Computed values

SrAl₂HfO₆ (space group P4/mmm) / DFT (PBEsol) / unit-cell parameter a: 3.675 Å / lattice parameter c: 7.366 Å / calculated density: 6.944 g/cm³ / nearest-neighbor distance averaged over all atoms: 1.975 Å
Sr₂PbSnO₆ (space group P4/mmm), at 2.5 GPa / DFT (PBEsol) / unit-cell parameter a: 5.831 Å / lattice parameter c: 4.123 Å / calculated density: 7.072 g/cm³ / nearest-neighbor distance averaged over all atoms: 2.210 Å / average nearest-neighbor distance at the 6-coordinate Pb site: 2.092 Å
B₂NP (space group P-6m2) / PBE+D3(BJ) / unit-cell parameter a: 2.913 Å / lattice parameter c: 6.543 Å / calculated density: 2.300 g/cm³ / nearest-neighbor distance averaged over all atoms: 1.682 Å
NbCrAl (space group Amm2) / DFT (PBE) / unit-cell parameter a: 8.351 Å / b-axis lattice constant: 4.983 Å / lattice parameter c: 8.595 Å
WTiSeTe₃ (space group P3m1), at 3 GPa / rev-vdW-DF2 / unit-cell parameter a: 3.525 Å / lattice parameter c: 13.02 Å / calculated density: 8.220 g/cm³ / nearest-neighbor distance averaged over all atoms: 2.668 Å / smallest first-neighbour distance of tellurium: 2.725 Å / maximum first-shell bond length around tellurium: 2.767 Å
Co₃Pd (space group C2/m), biaxially strained by -0.75% in the (001) plane / DFT (PBEsol) / unit-cell parameter a: 8.727 Å / b-axis lattice constant: 5.063 Å / lattice parameter c: 4.383 Å / calculated density: 10.27 g/cm³ / nearest-neighbor distance averaged over all atoms: 2.431 Å / smallest first-neighbour distance of cobalt: 2.389 Å
AlBN₂ (space group P3m1), biaxially strained by -1% in the (0001) plane / DFT (PBEsol) / unit-cell parameter a: 2.813 Å / lattice parameter c: 9.383 Å / calculated density: 3.398 g/cm³ / nearest-neighbor distance averaged over all atoms: 1.653 Å / smallest first-neighbour distance of nitrogen: 1.518 Å / maximum first-shell bond length around nitrogen: 1.893 Å
V₂Se₅ (space group I4/mmm), at 2 GPa / DFT (PBEsol) / unit-cell parameter a: 6.364 Å / lattice parameter c: 11.07 Å / calculated density: 3.678 g/cm³ / nearest-neighbor distance averaged over all atoms: 2.274 Å / smallest first-neighbour distance of selenium: 2.218 Å / maximum first-shell bond length around selenium: 2.316 Å
InGaPAs (space group R3m), biaxially strained by -2.4% in the (0001) plane / DFT (LDA) / unit-cell parameter a: 3.938 Å / lattice parameter c: 20.23 Å / calculated density: 5.325 g/cm³ / nearest-neighbor distance averaged over all atoms: 2.426 Å / smallest first-neighbour distance of indium: 2.516 Å / maximum first-shell bond length around indium: 2.521 Å
trirutile Fe₂TeO₆, magnetic ordering: ferromagnetic / DFT (PBEsol) / unit-cell parameter a: 4.429 Å / lattice parameter c: 8.976 Å / calculated density: 6.324 g/cm³ / nearest-neighbor distance averaged over all atoms: 1.896 Å [experimental value: Fe2TeO6 (P42/mnm): a = 4.601, c = 9.081 Å (powder, diffraction)]
HfZr₅N₆ (space group C2/m), biaxially strained by -1% in the (100) plane / DFT (PBEsol) / unit-cell parameter a: 16.55 Å / b-axis lattice constant: 3.231 Å / lattice parameter c: 5.504 Å / calculated density: 8.599 g/cm³ / nearest-neighbor distance averaged over all atoms: 2.242 Å / smallest first-neighbour distance of zirconium: 2.249 Å
MgCdNF (space group P3m1), at 3 GPa / DFT (PBEsol) / unit-cell parameter a: 3.471 Å / lattice parameter c: 5.661 Å / calculated density: 4.773 g/cm³ / nearest-neighbor distance averaged over all atoms: 2.025 Å / smallest first-neighbour distance of nitrogen: 2.041 Å / maximum first-shell bond length around nitrogen: 2.052 Å
ordered AlP₀.₅As₀.₅ (space group P3m1), biaxially strained by -0.75% in the (0001) plane / DFT (r2SCAN) / unit-cell parameter a: 3.914 Å / lattice parameter c: 19.40 Å / calculated density: 3.095 g/cm³ / nearest-neighbor distance averaged over all atoms: 2.391 Å / smallest first-neighbour distance of aluminum: 2.372 Å / maximum first-shell bond length around aluminum: 2.454 Å
rhombohedral LaAlO₃, biaxially strained by -2% in the (0001) plane / DFT (PBEsol) / unit-cell parameter a: 5.246 Å / lattice parameter c: 13.18 Å / calculated density: 6.787 g/cm³ / nearest-neighbor distance averaged over all atoms: 1.997 Å / smallest first-neighbour distance of aluminum: 1.876 Å / maximum first-shell bond length around aluminum: 1.876 Å [experimental value: unstrained LaAlO3 (R-3c): a = 5.365, c = 13.111 Å (neutron powder diffraction); unstrained LaAlO3 (rhombohedral perovskite, R-3c): density 6.51 g/cm³]
ordered Ta₁.₅Nb₀.₅O₅ (space group Pmm2), uniaxial [001] strain of +4.5% / DFT (r2SCAN) / unit-cell parameter a: 3.804 Å / b-axis lattice constant: 7.194 Å / lattice parameter c: 6.481 Å / calculated density: 7.449 g/cm³ / nearest-neighbor distance averaged over all atoms: 1.920 Å / smallest first-neighbour distance of tantalum: 1.903 Å
NbW₂Mo (space group P2/m), biaxially strained by +2% in the (001) plane / DFT (r2SCAN) / unit-cell parameter a: 2.819 Å / b-axis lattice constant: 4.626 Å / lattice parameter c: 5.208 Å / calculated density: 13.86 g/cm³ / nearest-neighbor distance averaged over all atoms: 2.716 Å / smallest first-neighbour distance of molybdenum: 2.717 Å